| compound | space group | case | expt. | method | remark | result |
|---|---|---|---|---|---|---|
| tetragonal Ni5PdPtMn | P4/mmm | - | - | rSCAN | - | net spin moment 0.97 Bohr magnetons per atom |
| triclinic C26H34N4 | P-1 | at p = 1 GPa | C26H34N4 (P-1) at ambient pressure: volume = 8.30 Å³/atom (173 K, diffraction) | r²SCAN+D3(BJ) | doubtful: the cell isn't fully relaxed | volume per atom 7.4 Å³ per atom |
| orthorhombic ZnHg3S4 | Amm2 | - | - | HSE06 | - | calculated lowest direct band-gap energy E_dir 0.953 eV |
| monoclinic ZrCu2Tl2Se4 | C2/m | - | - | PET-MAD-S 1.6 (machine-learned potential) | - | volume per atom 23.6 Å³ per atom |
| trigonal TlHgRbCl6 | P312 | - | - | PBEsol | - | lowest optical-branch frequency at the BZ center (negative for an imaginary mode) 30.52 cm-1; average ε∞ 3.204; polarization-averaged long-wavelength refractive index 1.790 |
| In3Al2P3As2 | R3m | at 4 GPa | - | r2SCAN | - | CBM effective mass 0.36 m₀ |
| tetragonal MnZr2Mg2 | I4/mmm | uniaxial [110] strain of -3%, laterally clamped | - | CHGNet 0.3.0 (machine-learned potential) | - | strain energy Es 5.061 meV atom⁻¹; axial stress under uniaxial loading (tensile positive) -2.393 GPa |
| tetragonal MoSr2O5 | I4mm | - | - | GW (G₀W₀@HSE06) | - | calculated energy band gap 5.49 eV |
| cubic Ni5O8 | F-43m | - | - | PBEsol+SOC | - | net spin moment 0.00 Bohr magnetons per atom |
| monoclinic ZrYBa2O6 | C2/m | - | - | PBEsol | - | formation energy per atom -3.14 eV/atom |
| trigonal Ti5HfC4 | P3m1 | at p = 4 GPa | - | HSE06 | - | volume per atom 12.3 Å³ per atom |
| monoclinic FeCaSrN2 | C2/m | [100] axis strained uniaxially by -2.25% | - | r2SCAN | - | calculated lowest direct band-gap energy E_dir 1.302 eV |